We ran r²SCAN+rVV10 on chromium(VI) oxide (C2/m, #12) and found that its cell volume per atom is 12 Å^3/atom. In the lab, CrO3 (Ama2) shows a volume of 14.71 Å³/atom (diffraction).